First-principles data

| Compound | Space group | Case | Method | Remark | Result | lab value |
|---|---|---|---|---|---|---|
| monoclinic magnesium tungstate | - | +1.5% [100] uniaxial strain | PET-OMAD-S+D3(BJ) (machine-learned potential) | - | volume 10.8 Å³ per atom | unstrained MgWO4 (P2/c): volume = 10.98 Å³/atom (diffraction) |
| xenon (Xe) | Im-3m | - | r²SCAN+D3(BJ) | - | volume 62.8 Å³ per atom | - |
| CaSc2SiO6 | Cc | - | HSE06+BSE | - | binding energy of the lowest direct exciton 1.290 eV; energy of the lowest bright exciton 5.004 eV; refractive index at 589 nm with excitons 1.908 | - |
| lead molybdate (PbMoO4) | I4_1/amd | - | DFT (LDA) | - | calculated band gap 3.04 eV | - |
| PdCu2Li2 | R-3m | - | DFT (r2SCAN) | - | volume 12.4 Å³ per atom | - |
| La2CoGa8 | P4/mmm | +1% [100] uniaxial strain | DFT (r2SCAN) | - | lattice constant c 11.46 Å; density 6.819 g/cm³; mean distance to the nearest neighbour 2.815 Å; shortest distance from La to its first shell of neighbours 3.083 Å; longest distance from La to its first shell of neighbours 3.455 Å; mean transverse strain -0.186 % | - |
| Cu6In2SnSb | P-6m2 | - | r²SCAN-L | - | calculated band gap 0.00 eV | - |
| Fe2CoNi4 | Imm2 | - | DFT-PBEsol | - | volume 10.6 Å³ per atom | - |
| cadmium germanium phosphide (CdGeP2) | Amm2 | - | PET-OMAD-S (machine-learned potential) | - | formation energy 0.02 eV per atom | CdGeP2 (I-42d): formation enthalpy = -97.2 kJ/mol |
| Lu2Zr2S7 | Fd-3m | - | DFT (r2SCAN) | - | density 4.964 g/cm³; mean distance to the nearest neighbour 2.592 Å; lattice constant a 12.65 Å; mean distance from the Lu site to its 8 nearest neighbours 2.918 Å | - |
| strontium peroxide (SrO2) | I4/mmm | under 6 GPa pressure | DFT (r2SCAN) | doubtful | hole mass (harmonic mean over directions) 2.303 m_e | - |
| ordered LaAl0.75In0.25 | C2/m | - | DFT (r2SCAN) | - | density of states within about 0.2 eV of the Fermi level 0.469 states/eV per atom; shear modulus (Hill average) 34.28 GPa; Young's modulus (Hill average) 84.93 GPa; Poisson's ratio (Hill average) 0.239; longitudinal speed of sound in a polycrystal 4.194 km/s; transverse speed of sound in a polycrystal 2.456 km/s | - |
| C20H12N4NiS8 | P-1 | under 2 GPa pressure | DFT (LDA) | - | net magnetic moment 0.00 μB per atom | - |
| Sc4AsSe3 | Cmmm | - | SevenNet-l3i5 (machine-learned potential) | - | bulk modulus 87 GPa | - |
| Cu3Se2 | R32 | under 16 GPa pressure | hybrid DFT (HSE06) | - | density of states within about 0.2 eV of the Fermi level 0.422 states/eV per atom | - |
| Pb6S2SeTe3 | Pmmm | - | PET-OMat-S (machine-learned potential) | - | formation energy -0.43 eV per atom | - |